Calculated properties

Calculations on monoclinic Na2Ti3O7 in P2_1/m, No. 11 with r²SCAN+rVV10 yield an elastic shear modulus of 47 GPa and an E of 124 GPa.

With r²SCAN, we obtain for cubic MgZn3S4 in P-43m, No. 215 a mass per unit volume of 3.57 g/cc, a formation energy ΔE_cp relative to the most competing phases of 18 meV/atom and an energy of cohesion of 3.37 eV atom⁻¹.

As measured, ZnTe (F-43m) has a bulk modulus of 50.6 GPa (zinc blende (ZnTe-I), powder, high-pressure XRD). Calculations on ZnTe with r²SCAN yield a bulk modulus of 50 GPa.

Calculations on the (01-12) surface plane of rhombohedral Mg5Ta3N8 in R-3m, No. 166 with r²SCAN (remark: on the Mg3TaN4 side of (01−12), next to N and Ta) yield a dissociation barrier of adsorbed H2 (r2SCAN) of 0.37 eV, a ΔE‡_diss from H2(g) (r²SCAN) of 0.295 eV, a r2SCAN dissociative adsorption energy of H2 (adjacent fragments) of -0.51 eV and a r2SCAN saddle-point energy for H2 dissociation of 0.30 eV.

Calculations on the (011) surface plane of orthorhombic ZrAu4 in Pnma, No. 62 with r²SCAN yield an E_surf of 1.21 J/m^2.

With r²SCAN, we obtain for Mn3Co4Ga in I4/mmm an equilibrium crystal shape (ECS) elongation of 1, a degree of flatness of the equilibrium particle shape of 1.02, a mean surface energy of the equilibrium morphology of 2.189 J/m^2, a 5 nm particle formation energy of 0.034 eV atom⁻¹ and a sphericity of the equilibrium crystal shape of 0.96.

Calculations on the (101) surface of KAgS in Pnma with r²SCAN yield an E_surf of 0.25 J/m^2.

With r²SCAN+rVV10, we obtain for rhombohedral Sb(N3)3 in R-3, No. 148 a V/N of 14.0 Å3/atom.

With r²SCAN+rVV10, we obtain for monoclinic Pb5S2Br6 in C2/m, No. 12 a bulk modulus of 23 GPa.

Calculations on rhombohedral BaCa2V2O8 in R-3, No. 148 with r²SCAN yield a ΔH_f of -3.12 eV atom⁻¹.

Calculations on orthorhombic Ba2Ce2O5 in Pbam, No. 55 with r²SCAN (remark: the magnetic order is undecided) yield a net spin moment of 0.00 μB/atom.

Calculations on alpha-LaB3O6 with r²SCAN yield an ε_static (point-charge screening) of 8.9.

With RPBE, we obtain for the (0001) surface plane of rhombohedral Ta5Ni8 in R-3m, No. 166 (remark: on the second side of (0001), C next to Ta, H to Ni and Ta) a dissociative adsorption barrier of gas-phase CH4 (RPBE) of 0.659 eV and a RPBE energy of the CH4 dissociation transition state relative to the gas-phase molecule and clean surface of 0.66 eV.

Calculations on the (111) surface plane of tetragonal Ni2B in I4/mcm, No. 140 (treated as non-magnetic) with GGA-PBEsol yield an electron work function of 5.04 eV.

With r²SCAN, we obtain for monoclinic Mg31Ru32AsP32 in Cm, No. 8 a net spin moment of 0.00 μB/atom.

With r²SCAN, we obtain for tetragonal Pu2O2Te in I4/mmm, No. 139 a maximum local magnetic moment of 4.35 μ_B, a spontaneous magnetization of 1.15 T, a magnitude of the spin polarisation of the Fermi-level density of states of 100 % and an energy gain of the FM state over the most stable alternative spin configuration of 20 meV per magnetic atom.

With an optimally tuned hybrid (PBE-based, with a spin-orbit correction), we obtain for orthorhombic LiSrBS3 in Pnma, No. 62 an excess of the minimum direct energy gap over E_g as predicted by the optimally tuned hybrid of 0.05 eV.

Calculations on Cu6PbSn in Pmm2 with r²SCAN yield a bulk modulus of 104 GPa.

With HSE, we obtain for chalcopyrite MgSnP2 a calculated direct gap E_g^dir of 2.10 eV.

Calculations on tetragonal KNaPrNbO5 in P4/nmm, No. 129 with r²SCAN yield a ΔH_f of -2.89 eV atom⁻¹.

With r²SCAN, we obtain for the (001) surface of K2PbIn2O6 in C2/m (remark: may be polar) an E_surf of 1.54 J/m^2.

Calculations on orthorhombic La4Pd3Sn in Pmm2, No. 25 with r²SCAN+rVV10 yield a V/N of 27.0 Å3/atom.

With r²SCAN, we obtain for the neutral v_N defect in tetragonal ScTi4N5 in I4/m, No. 87 (nitrogen-rich environment) a formation energy of 3.30 eV.

With the study of a defect (r²SCAN, against HSE06's band edges), we obtain for As on Se's site in Ag2CdSiSe2S2 in C2 a mid-gap defect formation energy in the most favourable chemical-potential limit of 1.07 eV.